First-principles data

[HSE] BaCdGa4O8 (space group Imm2, orthorhombic): volume = 13.8 Å³/atom
[r²SCAN] LuYRh4B4 (space group F222, orthorhombic): energy of formation = -0.73 eV/atom
[r²SCAN] lithium orthovanadate (space group Pmn21, orthorhombic): volume = 10.5 Å³/atom; vs experiment: volume = 10.65 Å³/atom (diffraction)
[r²SCAN] KCuMn3Se4 (space group Cmme, orthorhombic): largest atomic moment = 4.07 μB, magnetisation = 0.00 T, lead of parallel spins over the best other order = -350.2 meV per magnetic atom
[spin-polarised G₀W₀@HSE06] spinel cobalt ferrite (space group Fd-3m, cubic), start: HSE06: margin from the conduction edge up to the lowest empty d level by G0W0 from HSE06 = 0.00 eV
[r²SCAN] LuThPd2 (space group Pmma, orthorhombic): volume = 22.7 Å³/atom
[r²SCAN] LiSrLa2AsS3 (space group Pmn21): density = 4.21 g/cm³, cohesive energy = 4.92 eV/atom
[r2SCAN+U] KLi2CrF6 (space group P-31m): calculated band gap = 4.37 eV
[GGA-PBE] MoFeCoP (space group I-42m, tetragonal): density = 8.20 g/cm³, energy above competing phases = 132 meV/atom, cohesive energy = 5.28 eV/atom, states at Fermi level = 0.74 per eV per atom
[GGA-PBE] RbNaS (space group P4/nmm, tetragonal): shear modulus = 12 GPa, Young's modulus = 30 GPa
[r²SCAN] RbCaRh4P4 (space group P4/mmm): energy of formation = -0.92 eV/atom
[GGA-PBE] copper aluminate (space group Fd-3m, cubic): net moment = 0.14 μB/atom
[r²SCAN] Y12Ni2Sn3 (space group I4/mmm, tetragonal): net moment = 0.00 μB/atom
[r2SCAN+U] cesium aluminum molybdate (space group P-3m1, trigonal): density = 3.66 g/cm³, energy above competing phases = -20 meV/atom
[r2SCAN+U] Ac2NiCoO6 (space group Fm-3m, cubic): energy of formation = -2.52 eV/atom
[r2SCAN+U] NiSbO3F (space group Cc, monoclinic): spin polarisation of a current along its best direction = 0.0 %, largest altermagnetic splitting = 0.00 eV, mean altermagnetic splitting = 0.000 eV, lead of the best altermagnetic order over the best other = -3.3 meV per magnetic atom